Simulation summary

DFT (LDA) gives MgNiTi(100) surface (P4/nmm) (7.5 Å slab) (remark: doubtful: it includes the strain energy of another functional's geometry) a surface formation energy of 1.92 J m-2.
DFT (PBEsol) gives SZr2(11-20) surface (P-3m1) (7.0 Å slab) a density of states N(E) averaged over approximately E_F ± 0.2 eV of 1.151 states/eV per atom.
PET-OMat-S (machine-learned potential) predicts that Al2AsCuSe2 (I-4m2) has a shear modulus (VRH average) of 31.86 GPa, a VRH Young's modulus of 82.17 GPa, a C11 of 116.6 GPa, a C12 of 29.57 GPa, a C13 of 50.59 GPa and a C33 of 91.38 GPa.
DFT (PBEsol) gives HfScTiZr5 (Amm2) a density of states N(E) averaged over approximately E_F ± 0.4 eV of 1.057 states/eV per atom and an E_mix (ref. ScHfZr6 and ScHfTi6, both Amm2) of 14.98 meV atom⁻¹.
MS2 predicts that a phosphorus dopant on an iridium site in rutile-type iridium dioxide (1-in-8 replacement) (remark: doubtful: it includes the strain energy of another functional's geometry) has an energy of substitution of -2.10 eV.
BEEF-vdW gives N2WY(001) surface (Pnma) (15.6 Å slab) (remark: doubtful: it includes the strain energy of another functional's geometry) a surface formation energy of 2.27 J m-2.
optB88-vdW predicts that a titanium dopant on a scandium site (8-fold site) in Ge3Sc5 (P63/mcm) (1-in-20 replacement) has a density of states N(E) averaged over approximately E_F ± 0.4 eV of 0.731 states/eV per atom.
vdW-DF3-opt1 predicts that V2NiCu (P4/mmm) has a density of states N(E) averaged over approximately E_F ± 0.2 eV of 0.965 states/eV per atom and an average band velocity magnitude at E_F of 3.353 10⁵ m/s.
hybrid DFT (HSE06) gives S substituting for Se in AgGaSe2O8 (C2/m) (1 in 8) a calculated width of the largest electronic gap close to E_F of 3.334 eV and a calculated electronic gap between occupied and empty levels of 3.334 eV.
HSE06+D3 predicts that Hf2PtS2Se4 (Cm) has a calculated bandgap of 1.54 eV.
hybrid DFT (HSE06) predicts that a neutral potassium vacancy (site 1 of 2) in Cl3KTc (Cc) (40-atom supercell) has a calculated width of the largest electronic gap close to E_F of 1.288 eV, a calculated electronic gap between occupied and empty levels of 1.197 eV, a net spin magnetic moment per cell of 1 μB and a largest on-site spin moment of 0.708 μB.
DFT (LDA) gives Fe3Mn2Ni3Pt2 (P4mm) (remark: not the ground state) a density of states N(E) averaged over approximately E_F ± 0.4 eV of 1.222 states/eV per atom, a spin polarization near the Fermi level of -36.21 % and a largest on-site spin moment of 3.381 μB.
r2SCAN+SOC predicts that Ag substituting for Sn in A15 Nb3Sn (Pm-3n) (1 in 8) has an energy of substitution of 2.02 eV.
r2SCAN+rVV10 predicts that a neutral selenium vacancy (site 4 of 4) in MoSe8VW2 (Pmm2) (24-atom supercell) has an avg. 1NN radial relaxation around the defect (+ outward, − inward) of 0.094 Å and a max. displacement of host atoms of 0.185 Å.
DFT (r2SCAN) predicts that Mg2RhSi(10-10) surface (P63/mmc) (7.2 Å slab) has a calculated bandgap of 0.00 eV.
DFT (PBEsol) predicts that a (110) slab of BiGdPd (thickness t ≈ 12 Å) has an a of 4.713 Å, a lattice parameter b of 6.665 Å, a ⟨d_NN⟩ of 2.810 Å and a thickness d from the bottommost to the topmost atom of 9.731 Å.
HISS gives a neutral arsenic antisite on the phosphorus site in As2Ga4NP (P-4m2) (32-atom supercell) a calculated width of the largest electronic gap close to E_F of 1.131 eV and a calculated electronic gap between occupied and empty levels of 1.131 eV.
DFT (r2SCAN) gives Au4RhSc5(110) surface (P4/mmm) (9.4 Å slab) a calculated bandgap of 0.00 eV.
DFT (PBEsol) gives Co3CuMn2Ni2 (Fmmm) a calculated bandgap of 0.00 eV.
WC predicts that the (010) surface of BaPt2AsSb (P21/m) (4.6 Å film) (remark: doubtful) has a density of states N(E) averaged over approximately E_F ± 0.2 eV of 0.526 states/eV per atom.
DFT (PBEsol) predicts that the (11-20) surface of Zn2Al3 (P-3m1) (9.8 Å film) has a density of states N(E) averaged over approximately E_F ± 0.2 eV of 0.403 states/eV per atom.
PET-MAD-S 1.6 (machine-learned potential) predicts that a neutral Hg interstitial in RbLiHgF6 (P312) (27-atom cell, from the pure elements) has a formation energy of -4.48 eV.
Experimentally, Na3BiO4 (P2/c) has a band gap of 2.61 eV (monoclinic, powder). HSE06@PBE predicts that Na3BiO4 (P2/c) has a calculated bandgap of 2.62 eV.
hybrid DFT (HSE06) gives the (001) surface of LaZnAl (Pnma) (11.2 Å film) (remark: doubtful: it includes the strain energy of another functional's geometry) a surface formation energy of 1.43 J m-2.
DFT (LDA) predicts that an antimony dopant on an arsenic site (next to 1 As and 3 Re) in As7Re3 (Im-3m) (1-in-28 replacement) has a density of states N(E) averaged over approximately E_F ± 0.4 eV of 0.464 states/eV per atom.
hybrid DFT (HSE06) gives a mercury dopant on a silver site in Ag3Bi2CsRb2 (R-3m) (1-in-12 replacement) a calculated electronic gap between occupied and empty levels of 0.000 eV.
PBEsol+DMFT gives Mn substituting for Mg (3-fold site) in Mg3BN3 (P63/mmc) (1 in 24) a largest persistent d-electron local moment in the paramagnet of 4.713 μB and a highest instantaneous on-site magnetic moment of the d electrons of 4.743 μB.
DFT (r2SCAN) gives Al5Zn3 (R-3m) a density of states N(E) averaged over approximately E_F ± 0.4 eV of 0.348 states/eV per atom.
hybrid DFT (HSE06) gives Ag2Al5Ni (R3m) a density of states N(E) averaged over approximately E_F ± 0.2 eV of 0.336 states/eV per atom.
hybrid DFT (HSE06) gives a neutral Si vacancy (site 2 of 4) in Ti5Nb5Si6 (Cm) (48-atom cell, from the pure elements) (remark: doubtful: it includes the strain energy of another functional's geometry) a formation energy of 3.92 eV.
hybrid DFT (HSE06) predicts that InGa2AsSb2 (Cm) has a calculated bandgap of 0.35 eV.
r2SCAN+SOC predicts that a neutral titanium vacancy in Nb3TaTi (P-1) (30-atom simulation cell, with respect to the elemental phases) (remark: doubtful: it includes the strain energy of another functional's geometry) has a formation energy of 2.97 eV.